DFT (PBE) gives BaSrZrTiO6 in Pmmm, #47 (-2.4% uniaxial strain along [010]) (remark: doubtful) an orientationally averaged effective hole mass (harmonic average) of 1.309 m0.

rVV10 predicts that TaPtSe4 in P2/m has a volume per atom of 23.5 A^3/atom.

HSE06@PBE gives γ-P3N5 in Imm2, #44 (-3.6% uniaxial strain along [001]) a theoretical Eg^dir of 4.729 eV.

When unstrained SiO2 (P42/mnm) is measured, the optical gap is 8.75 eV (single crystal, 290 K, optical absorption threshold). GW (G₀W₀@LDA) predicts that rutile-type SiO2 (-3.6% uniaxial strain along [110]) has a theoretical Eg^dir of 8.303 eV.

In experiments on YTaO4 (P2/c), the optical gap is 5.1 eV (at an unstated temperature, from absorption and luminescence, on a powder). GW (G₀W₀@PBE) predicts that YTaO4 in P-4m2, #115 has a theoretical electronic band gap of 3.65 eV.

rev-vdW-DF2 predicts that Pt4S3Se5 in P3m1, #156 (P3m1 order with 25% unlike pairs) has a theoretical electronic band gap of 0.00 eV.

DFT-LDA predicts that Hf2S3Se in P3m1 (at 2 GPa) has a theoretical electronic band gap of 0.26 eV.

Experiment gives Sr2ZnWO6 (Fm-3m) a volume of 12.59 Å³/atom (diffraction). DFT (PBEsol) gives cubic double perovskite Sr2ZnWO6 a volume per atom of 12.5 A^3/atom.

DFT (PBE) predicts that YAlN2 in P-4m2, #115 (Pm order with 67% unlike pairs) has a ΔE relative to the R3m configuration of -39.79 meV/atom.

DFT (PBE) gives Cu2HgSiO4 in P-3m1 a formation energy per atom of -0.57 eV atom⁻¹.

PET-OMAD-S (machine-learned potential) gives NaZn4As3 in P4/mmm, #123 a formation energy per atom of -0.20 eV atom⁻¹.

vdW-DF-cx predicts that AuZn2 in I4/mmm (+1.5% uniaxial strain along [110]) has a volume per atom of 15.0 A^3/atom.

SevenNet-0 (machine-learned potential) gives HfZr2SiO8 in P-4m2 (remark: without LO-TO splitting) a highest-frequency Γ mode without LO–TO splitting of 710 cm-1.

Measurements on unstrained Ni (Fm-3m) find an ordered moment of 0.62 μB (for Ni, neutron scattering). DFT (PBE) gives fcc Ni (+1.5% shear strain between [110] and [001]) a N(E) within ~0.2 eV of EF of 1.694 states/eV per atom, a mean magnitude of the group velocity on the Fermi surface of 2.751 10⁵ m/s, a spin polarisation near the Fermi level of -79.55 %, a largest single-site spin moment (m_max) of 0.627 Bohr magnetons, a ΔE vs. the undeformed cell of 1.004 meV/atom and a τ_shear of 1.979 GPa.

HSE06 hybrid DFT gives a nanosheet of GeTe a CBM depth below vacuum of 3.27 eV.

SevenNet-l3i5 (machine-learned potential) gives HgSnGeO in R3m, #160 a lowest zone-center optical phonon frequency (negative if imaginary) of 20.87 cm-1.

DFT (PBEsol) gives Fe2PtNi5 in Cmmm a volume per atom of 11.3 A^3/atom.

r2SCAN+D3(BJ)-ATM predicts that wurtzite AlN in P63mc (+1.2% shear strain between [0001] and [1-100]) has a ΔE vs. the undeformed cell of 0.575 meV/atom and a τ_shear of 1.484 GPa.

HSE03 predicts that Ca2TiSnO6 in P4/mmm, #123 (on the lattice of Pb2TiSnO6) has a theoretical electronic band gap of 3.04 eV.

DFT (PBEsol) predicts that a nanosheet of TaTeSe has a work function Φ of 5.01 eV.

When AuZr2 (I4/mmm) is measured, the volume is 20.52 Å³/atom (diffraction). DFT (PBE) predicts that AuZr2 in I4/mmm, #139 has a volume per atom of 21.3 A^3/atom.

DFT (PBE) gives TiSiTaC3 in Imm2, #44 a N(E) within ~0.4 eV of EF of 0.363 states/eV per atom.

Experiment gives Ga2PAs (alloy, F-43m) a band gap of 2.0 eV (300 K). DFT-LDA predicts that Ga2PAs in P3m1, #156 (P3m1 order with 17% unlike pairs) has a theoretical electronic band gap of 0.74 eV.

Measurements on WS2 (single layer, P63/mmc) find a hole mass of 0.4 m_e (monolayer, film, 110 K, ARPES). GFN1-xTB (tight binding) gives WS2 in P63/mmc (-0.75% uniaxial strain along [1-100]) an orientationally averaged effective hole mass (harmonic average) of 0.650 m0, a ΔE vs. the undeformed cell of 0.605 meV/atom and a uniaxial stress σ (positive in tension) of -1.512 GPa.

r2SCAN meta-GGA gives Hg3S2Te in P3m1, #156 an arithmetic mean of the Voigt and Reuss shear moduli of 12.91 GPa, a Hill-averaged Young's modulus of 35.65 GPa, an elastic modulus C11 of 71.95 GPa, an elastic modulus C12 of 39.30 GPa, an elastic modulus C13 of 35.74 GPa and an elastic modulus C33 of 81.47 GPa.

PW91 predicts that AgAlTe2 in P-3m1, #164 (+1.5% biaxial strain in the (0001) plane) has a N(E) within ~0.2 eV of EF of 0.168 states/eV per atom, a mean magnitude of the group velocity on the Fermi surface of 4.286 10⁵ m/s, a ΔE vs. the undeformed cell of 2.706 meV/atom and a mean in-plane normal stress in the tension-positive convention of 1.145 GPa.

MACE-MPA-0 (machine-learned potential) gives HgZn2O3 in C2, #5 a volume per atom of 14.2 A^3/atom.

In the lab, TiO2 (Pbcn) shows a band gap of 3.18 eV (powder, nanostructure, valence-loss EELS and UV-VIS diffuse reflectance). DFT-LDA predicts that TiO2-II in Pbcn has a theoretical electronic band gap of 2.53 eV.

DFT (PBEsol) gives SnSi2 in C2/m a volume per atom of 23.9 A^3/atom.

PET-OMat-S (machine-learned potential) predicts that Zr3TiN4 in R-3m, #166 (-3% biaxial strain in the (0001) plane, other dimensions held) has a ΔE vs. the undeformed cell of 38.34 meV/atom and a mean in-plane normal stress in the tension-positive convention of -19.13 GPa.

PET-OMAD-S (machine-learned potential) predicts that SnGeSe2 in Pm, #6 (+2.4% shear strain between [001] and [010]) has a ΔE vs. the undeformed cell of 0.533 meV/atom and a τ_shear of 0.276 GPa.

DFT-LDA predicts that SnSiO4 in P21, #4 (remark: doubtful) has an orientationally averaged effective hole mass (harmonic average) of 4.992 m0.